Calculated properties

We ran PBEsol+DMFT on CrB3 (R-3m) (on the lattice of WB3) and found that its largest lasting moment of a d shell in the paramagnet is 0.356 μB and its largest instantaneous moment of a d shell is 1.999 μB.

When CaPt3CuB (No. 191) is calculated with DFT-r2SCAN, the density of states within about 0.4 eV of the Fermi level is 0.251 states/eV per atom.

We ran MACE-MPA-0 (machine-learned potential) on Mn5Al6 (No. 71) and found that its volume is 14.0 Å³ per atom.

We ran SevenNet-0 (machine-learned potential) on Cu3Li (No. 221) and found that its formation energy is -0.05 eV per atom.

We ran DFT-r2SCAN on a free-standing 2D crystal of Sn4Se3Te (in-plane εxx = εyy = +2.25%) and found that its hole mass (harmonic mean over directions) is 0.320 m_e, its energy relative to the unstrained cell is 6.334 meV/atom and its mean in-plane stress, positive in tension is 0.877 N/m.

We ran PET-MAD-S 1.6 (machine-learned potential) on La4ZnAg5 (Amm2) and found that its bulk modulus is 53 GPa.

When chromium ditelluride (No. 12) (parallel (FM) spin order) is calculated with mBEEF, the magnetic moment is 0.86 μB per atom. Measurements on CrTe2 (P-3m1) find a saturation moment per atom of 0.5667 μB.

When Be2SnGePAs3 (P1) (at 1.5 GPa) is calculated with GLLB-SC, the electron effective mass is 0.33 electron masses.

When NiPd3Au3Al (No. 5) is calculated with DFT-PBEsol (remark: doubtful), the density of states within about 0.4 eV of the Fermi level is 0.533 states/eV per atom.

When In2Sn3S3Te3 (No. 160) (lattice parameters set to In2Ge3S3Te3 values) is calculated with r²SCAN+rVV10, the density of states within about 0.4 eV of the Fermi level is 0.283 states/eV per atom.

When Cu2AuSn (No. 160) (at 2.5 gigapascals) is calculated with DFT-PBEsol, the density of states within about 0.2 eV of the Fermi level is 0.239 states/eV per atom.

When BeCu2SiS4 (I-4) is calculated with DFT-PBEsol, the volume is 16.3 Å³ per atom.

When Ta5C3P2 (No. 166) (+3% [0001] uniaxial strain) is calculated with DFT-HSE06, the theoretical band gap is 0.00 eV.

We ran DFT-PBEsol on Mn3Co3Ni2 (No. 71) and found that its spin polarisation near the Fermi level is 33.72 %, its shear modulus (Hill average) is 78.17 GPa, its Young's modulus (Hill average) is 207.6 GPa, its largest spin moment on one atom is 2.638 μB, its Poisson's ratio (Hill average) is 0.328 and its longitudinal speed of sound in a polycrystal is 5.907 km/s.

We ran PBEsol+DMFT on Fe4CoIn2 (R-3m) (-1.5% uniaxial strain along [0001]) and found that its largest lasting moment of a d shell in the paramagnet is 2.148 μB and its largest instantaneous moment of a d shell is 2.508 μB.

When LaGa2 (No. 191) (+2% [1-100] uniaxial strain) is calculated with DFT-r2SCAN, the lowest optical phonon at the zone centre (negative if imaginary) is 57.90 cm⁻¹.

We ran MACE-MPA-0 (machine-learned potential) on InPt5Pd2 (I4/mmm) and found that its lowest optical phonon at the zone centre (negative if imaginary) is 69.26 cm⁻¹.

When La3AsS3 (P21/m) (-1.6% uniaxial strain along [001]) is calculated with MACE-MPA-0+D3(BJ) (machine-learned potential), the volume is 27.8 Å³ per atom.

When BaScCuSe3 (Cmcm) (+1.5% uniaxial strain along [100]) is calculated with DFT-HSE06, the theoretical band gap is 1.56 eV.

We ran HSE06+D3 on LaZnGeI (No. 166) ((0001) in-plane biaxial strain of +2.4%) and found that its strain normal to the (0001) plane is -1.450 %.

When MnCoPtAl (No. 216) ((110) in-plane biaxial strain of -0.5%) is calculated with DFT-PBEsol, the density is 10.87 g/cm³, the mean distance to the nearest neighbour is 2.545 Å, the shortest distance from Al to its first shell of neighbours is 2.545 Å, the longest distance from Al to its first shell of neighbours is 2.564 Å and the strain normal to the (110) plane is 0.387 %.

We ran DFT-PBEsol on KLiCrO4 (No. 82) ((001) in-plane biaxial strain of +2%) and found that its energy relative to the unstrained cell is 1.133 meV/atom and its mean in-plane stress, positive in tension is 0.622 GPa.

We ran DFT-r2SCAN on Ru4NiCu3Al8 (No. 38) and found that its volume is 13.0 Å³ per atom.

We ran PET-OMat-S (machine-learned potential) on CoNiAl2 (No. 51) ((010) in-plane biaxial strain of -1%) and found that its energy relative to the unstrained cell is 1.351 meV/atom and its mean in-plane stress, positive in tension is -1.757 GPa.

We ran EAM (force field) on Fe3Co3Pd4 (No. 156) and found that its elastic constant C44 is 44.23 GPa, its Poisson's ratio (Hill average) is 0.357, its longitudinal speed of sound in a polycrystal is 4.821 km/s, its transverse speed of sound in a polycrystal is 2.272 km/s and its elastic Debye temperature is 324.4 K.

When Ta3NbMo2 (No. 139) is calculated with DFT-r2SCAN, the density of states within about 0.4 eV of the Fermi level is 0.971 states/eV per atom.

When Ta2PdSb3 (No. 115) (lattice parameters set to Hf2PdSb3 values) is calculated with DFT-PBEsol, the density of states within about 0.2 eV of the Fermi level is 0.719 states/eV per atom, the shear modulus (Hill average) is 48.42 GPa, the Young's modulus (Hill average) is 125.2 GPa, the elastic constant C11 is 138.0 GPa, the elastic constant C12 is 82.93 GPa and the elastic constant C13 is 70.91 GPa.

We ran DFT-r2SCAN on HfZr2PtAu2Al3 (No. 38) ((001) in-plane biaxial strain of -1.5%) and found that its longest distance from Zr to its first shell of neighbours is 3.590 Å and its strain normal to the (001) plane is 1.406 %.

We ran DFT-HSE06 on MgY2 (No. 139) ((100) in-plane biaxial strain of +1.5%) and found that its volume is 30.4 Å³ per atom.

We ran revTPSS on Sr2IrPtGa4 (No. 38) and found that its density of states within about 0.2 eV of the Fermi level is 0.448 states/eV per atom.

We ran DFT-r2SCAN on PuGe3 (No. 221) (remark: not the ground state) and found that its volume is 19.2 Å³ per atom.

When C3H12BN (R3m) (at 3 GPa) is calculated with evGW@r²SCAN, the theoretical band gap is 10.77 eV.